Computed values

formula & space group & system & lab value & functional & remark & result \\
\hline
Ca3Cu4Si4 & Immm & (121) surface & - & r2SCAN & - & surface energy 1.06 J/m² \\
D019 Ti3In & P63/mmc & (20-21) surface & - & r2SCAN & - & surface energy 1.84 J/m² \\
sulvanite-type Cu$_{3}$S$_{4}$Ta & - & - & - & phonons at Γ and the response to a field (r²SCAN) & - & static permittivity, as AMSET was given it 6.1; polar phonon's effective energy 48 meV \\
monoclinic CsRbS$_{3}$Sn & #12 & - & - & r²SCAN+rVV10 & - & bulk modulus 18 GPa \\
cubic GaN$_{4}$Ti$_{3}$ & #221 & - & - & phonons alone in r²SCAN, at 300 K & - & mean free path of electrons at 300 K in r2SCAN, with any correction for spin-orbit coupling 2.8 nm; phonon-limited resistivity at 300 K 29.43 μΩ cm \\
tetragonal DyNbO$_{4}$ & #141 & - & DyNbO4 (monoclinic fergusonite, C2/c): band gap = 4.93 eV (powder, UV-vis diffuse reflectance) & DD-r²SCANH & 4f levels left out & calculated band gap 6.91 eV \\
hexagonal SbSc$_{2}$Te & #194 & - & - & r²SCAN+rVV10, with independent particles & - & film's extinction coefficient k at 365 nm 1.78; film's refractive index n at 365 nm 2.85 \\
monoclinic InS$_{3}$Y & #11 & - & - & r2SCAN & - & density 3.58 g/cm³; energy above competing phases 52 meV/atom; cohesive energy 4.61 eV/atom \\
trigonal CaCu$_{2}$S$_{2}$ & #164 & - & - & Boltzmann equation in r²SCAN+rVV10 & - & share of the lattice thermal conductivity that is tunnelling between modes at 300 K by the Boltzmann equation in r2SCAN 11.97 %; ratio of the best direction's lattice thermal conductivity to the worst's at 300 K by the Boltzmann equation in r2SCAN 1.32; lattice thermal conductivity in its worst direction at 300 K by the Boltzmann equation in r2SCAN 1.44 W/(m K); mean width of the phonons, as a share of their frequency, at 300 K by the Boltzmann equation in r2SCAN 7.63 %; mean lattice thermal conductivity at 300 K by the Boltzmann equation in r2SCAN 1.74 W/(m K) \\
orthorhombic Ge$_{4}$Mn$_{4}$Zr$_{3}$(012) slab & #71 & - & - & r2SCAN & - & surface energy 1.73 J/m² \\
orthorhombic LiNd$_{2}$S$_{3}$(114) slab & #71 & - & - & r2SCAN & - & work function 2.61 eV \\
HgFe2O4 & Fd-3m & - & - & Boltzmann equation in r²SCAN+U & - & mean width of the phonons, as a share of their frequency, in r2SCAN+U at 300 K 3.5 % \\
orthorhombic Cu$_{3}$InO$_{6}$ & #65 & - & - & r²SCAN+U with the gap of HSE06, with independent particles & - & film's extinction coefficient k at 193 nm 0.79; film's refractive index n at 193 nm 1.21 \\
trigonal Ga$_{2}$S$_{3}$ & #164 & - & Ga2S3 (α): band gap = 3.42 eV (77 K, transmission and reflectivity) & HSE06+D3 & - & calculated band gap 0.89 eV \\
tetragonal Au$_{4}$Cd & #87 & - & - & r2SCAN & - & bulk modulus 136 GPa \\
orthorhombic Na$_{2}$O$_{2}$Pd & #71 & - & Na2O2Pd (orthorhombic): density = 4.6 g/cm³ (X-ray density, X-ray diffraction) & r2SCAN & - & density 4.55 g/cm³; energy above competing phases -78 meV/atom; cohesive energy 3.62 eV/atom \\